Simulation summary

At the r2SCAN, of the electrons alone, at long wavelengths level, LaGaN2 in P212121 shows a birefringence of 0.172 and a refractive index of 2.753. At the HSE06, of the electrons alone, at long wavelengths level, Ba3(AsO4)2 in R-3m shows a birefringence of 0.017 and a refractive index of 1.777. At the HSE06, of the electrons alone, at long wavelengths level, CeHf₇O₁₆ in P1, No. 1 shows a birefringence of 0.047 and a refractive index of 2.139. According to r2SCAN, of the electrons alone, at long wavelengths, Al₂Ti₃Si₂O₁₃ in P31m, No. 157 has a birefringence of 0.264 and a refractive index of 1.963. At the HSE06, of the electrons alone, at long wavelengths level, KCu₂ScB₂S₆ in P3̄, No. 147 shows a birefringence of 0.614 and a refractive index of 2.143. According to r2SCANh, of the electrons alone, at long wavelengths, BiInO3 in Pna21 has a birefringence of 0.094 and a refractive index of 2.260. According to r2SCAN, of the electrons alone, at long wavelengths, pyrochlore Y₂Hf₂O₇ in Fd3̄m, No. 227 has a birefringence of 0.000 and a refractive index of 2.049. Experimentally, LaScO3 (Pnma) has a refractive index of 2.11 (film, ellipsometry at 400 nm). According to r2SCAN, of the electrons alone, at long wavelengths, LaScO3 in I4/mcm has a birefringence of 0.134 and a refractive index of 2.187. When BaAl2O4 (P63) is measured, the refractive index is 1.683 (at 589 nm). According to r2SCANh, of the electrons alone, at long wavelengths, BaAl₂O₄ in P3̄1m, No. 162 has a birefringence of 0.007 and a refractive index of 1.687. At the r2SCAN, of the electrons alone, at long wavelengths level, MgSi₂B₂O₈ in Pnma, No. 62 shows a birefringence of 0.007 and a refractive index of 1.637. At the r2SCANh, of the electrons alone, at long wavelengths level, CuGaSi2AsP3 in P1 shows a birefringence of 0.034 and a refractive index of 3.266. At the r2SCAN, of the electrons alone, at long wavelengths level, Rb₃K₃BaHfNb₆O₂₁ in P1, No. 1 shows a birefringence of 0.081 and a refractive index of 2.200. At the HSE06, on the structure from r2SCAN, of the electrons alone, at long wavelengths level, GaMo₄Se₄S₄ in F4̄3m, No. 216 shows a birefringence of 0.000 and a refractive index of 3.144. Experimentally, CdSiP2 (I-42d) has a refractive index of 3.379 (at 632.8 nm, along c, 300 K). Experimentally, CdSiP2 (chalcopyrite, I-42d) has a size of the birefringence of 0.05 (at 1000 nm). According to HSEsol, of the electrons alone, at long wavelengths, CdSiP₂ in Pna2₁, No. 33 has a birefringence of 0.044 and a refractive index of 3.008. At the HSE06, on the structure from r2SCAN+U+rVV10, of the electrons alone, at long wavelengths level, Cu(BF₄)F in P4/n, No. 85 shows a birefringence of 0.073 and a refractive index of 1.462. In the lab, LaAlO3 (R-3c) shows a refractive index of 2 (single crystal, at 611 nm). At the r2SCANh, of the electrons alone, at long wavelengths level, rhombohedral LaAlO₃ in R3̄c, No. 167 shows a birefringence of 0.014 and a refractive index of 2.052. According to HSE06, of the electrons alone, at long wavelengths, AlNb₃O₆ in P6₃22, No. 182 has a birefringence of 1.377 and a refractive index of 2.933. In experiments on WSe2 (P63/mmc), the size of the birefringence is 1.34 (layered, uniaxial, at 1550 nm, optically negative, spectroscopic ellipsometry) and the refractive index is 4.5. At the HSE06+D3, of the electrons alone, at long wavelengths level, WSe2 in P63/mmc shows a birefringence of 1.005 and a refractive index of 3.494. At the r2SCAN, of the electrons alone, at long wavelengths level, Hf₃CO₄ in Cmcm, No. 63 shows a birefringence of 0.292 and a refractive index of 2.312. In experiments on WO3 (P21/c), the size of the birefringence is 0.42 (single crystal, 298 K, maximum birefringence, modified Chaulnes method) and the refractive index is 2.3. According to r2SCAN+U, of the electrons alone, at long wavelengths, WO₃ in R3, No. 146 has a birefringence of 0.012 and a refractive index of 2.081. At the r2SCAN, of the electrons alone, at long wavelengths level, NaSbSe₂ in C2/c, No. 15 shows a birefringence of 0.640 and a refractive index of 2.955. At the HSE06, on the structure from r2SCAN+U, of the electrons alone, at long wavelengths level, SrFeP2O7 in P21/c shows a birefringence of 0.010 and a refractive index of 1.649. At the r2SCANh, of the electrons alone, at long wavelengths level, YTiTaO6 in P2/m shows a birefringence of 0.248 and a refractive index of 2.088. At the r2SCAN, of the electrons alone, at long wavelengths level, Pr₃HfAs₂F₇ in P6₃/mmc, No. 194 shows a birefringence of 1.044 and a refractive index of 2.805.